Simulation summary

| crystal | space group | system | method | remark | result | lab value |
|---|---|---|---|---|---|---|
| orthorhombic CaLuMn2O6 | Pmc2_1 | - | r²SCAN | - | maximum atom-resolved spin moment 3.390 μ_B | - |
| L12 Ni3Si | - | - | GGA-PBEsol | - | C44 147.8 GPa; Hill-averaged Poisson ratio 0.289; v_L (polycrystal) 6.989 km/s; transverse sound velocity v_t of the polycrystalline aggregate 3.810 km/s; elastic Debye temperature θ_D 580.2 K | - |
| rhombohedral TaWNi3Cu | R3m | - | GGA-PBE | - | electronic DOS in a window of about ±0.2 eV centered on the Fermi energy 1.204 states/eV per atom | - |
| TiTaNbC3 | P3m1 | - | TPSS | - | electronic DOS in a window of about ±0.4 eV centered on the Fermi energy 0.320 states/eV per atom | - |
| Ag2ZnSnS4 | I-42m | - | GGA-PBEsol | without LO-TO splitting | ω_max(Γ) 334 1/cm | - |
| orthorhombic InAlN2 | Pmn2_1 | +1.5% biaxial strain in the (001) plane | PET-MAD-S 1.6 (machine-learned potential) | - | average volume per atom 13.0 A^3/atom | - |
| orthorhombic Ga4PAs3 | Amm2 | +3% biaxial strain in the (001) plane, other dimensions held | r²SCAN | - | minimum optical phonon frequency ω_min at the Γ point (imaginary modes negative) 69.43 1/cm | - |
| NbS2 | - | sheet | GGA-PBE | without LO-TO splitting | ω_max(Γ) 391 1/cm | - |
| trigonal Li13Sn5 | P-3m1 | -1.6% uniaxial strain along [1-100] | GGA-PBE | - | electronic DOS in a window of about ±0.4 eV centered on the Fermi energy 0.183 states/eV per atom | - |
| GaAlO3 | Cm | -0.75% biaxial strain in the (100) plane | GGA-PBEsol | - | theoretical min. direct gap 3.288 eV | GaAlO3 (alloy, R-3c): band gap = 6.45 eV (film, XPS energy-loss onset) |
| cubic KRbCo2F6 | Fm-3m | - | PET-OMat-S (machine-learned potential) | - | average volume per atom 14.3 A^3/atom | - |
| anatase HfO2 | - | - | revPBE | doubtful: it includes the strain energy of another functional's geometry | energy relative to the fluorite phase -115.5 meV per atom | - |
| VNI | - | free-standing 2D crystal, on the lattice of TaNI | PW91 | - | theoretical band gap 0.00 eV | - |
| TiWN2 | R-3m | at 1.5 GPa | GGA-PBE | - | average volume per atom 9.9 A^3/atom | - |
| orthorhombic Tm6Ni2Sn | Immm | - | GGA-PBE | - | E_form -0.43 eV/atom | - |
| tetragonal MnLi3 | P4/mmm | - | GGA-PBE | - | average volume per atom 16.7 A^3/atom | - |
| hexagonal ThCu2 | P6/mmm | - | PET-OMat-S (machine-learned potential) | - | bulk elastic modulus 95 GPa | - |
| hexagonal NdAuAl | P6_3/mmc | - | MACE-MPA-0 (machine-learned potential) | - | average volume per atom 22.7 A^3/atom | - |
| CdPbSSe | R3m | - | SevenNet-0 (machine-learned potential) | - | C44 21.40 GPa; Hill-averaged Poisson ratio 0.366; v_L (polycrystal) 3.353 km/s; transverse sound velocity v_t of the polycrystalline aggregate 1.539 km/s; elastic Debye temperature θ_D 176.1 K | - |
| monoclinic HfZrO4 | C2/m | +1% biaxial strain in the (010) plane | GGA-PBE | - | conduction-band effective mass 0.90 m_0 | - |
| tetragonal CaHfO2I2 | P4mm | at 2 GPa | LDA | - | theoretical min. direct gap 2.161 eV | - |
| LiHF2 | P4/mmm | - | GGA-PBEsol | - | theoretical band gap 0.00 eV | - |
| rutile MoO2 | P42/mnm | - | GGA-PBE | - | net magnetization 0.67 μ_B/atom | - |
| hexagonal TaNbP2 | P-6m2 | +1.5% biaxial strain in the (0001) plane | GGA-PBEsol | - | out-of-plane strain ε_⊥ for the (0001) orientation -1.088 % | - |
| β-quartz SiO2 | - | -2.4% biaxial strain in the (0001) plane | HSE06+D3(BJ) | - | theoretical band gap 7.49 eV | unstrained SiO2 (amorphous, fused silica): band gap = 9.0 eV (298 K) |
| Zn2PBr | - | free-standing 2D crystal | PBEsol+D3 | doubtful | ionization potential 4.39 eV | - |
| MnFe2Ni9 | P4/mmm | - | LDA | - | net magnetization 1.16 μ_B/atom | - |
| HgCdSeTe | Pmm2 | - | GGA-PBE | - | average volume per atom 33.2 A^3/atom | - |
| monoclinic CsSc3Au2Te6 | C2/m | +1.5% uniaxial strain along [010] | LDA | - | a 17.27 angstrom; b lattice parameter 4.208 angstrom; unit-cell edge length c 10.29 angstrom; ρ_calc 6.800 g/cm³; mean NN distance 2.858 angstrom; shortest Sc nearest-neighbour distance 2.810 angstrom | - |
| NiAs-type IrSn | - | - | LDA | doubtful: it includes the strain energy of another functional's geometry | E_form -0.10 eV/atom | - |
| orthorhombic Al2GaPAs2 | Immm | at 2 GPa | PET-OMAD-S (machine-learned potential) | - | average volume per atom 17.2 A^3/atom | - |
| In2PSb | R-3m | - | PET-OMat-S (machine-learned potential) | - | minimum optical phonon frequency ω_min at the Γ point (imaginary modes negative) 60.29 1/cm | - |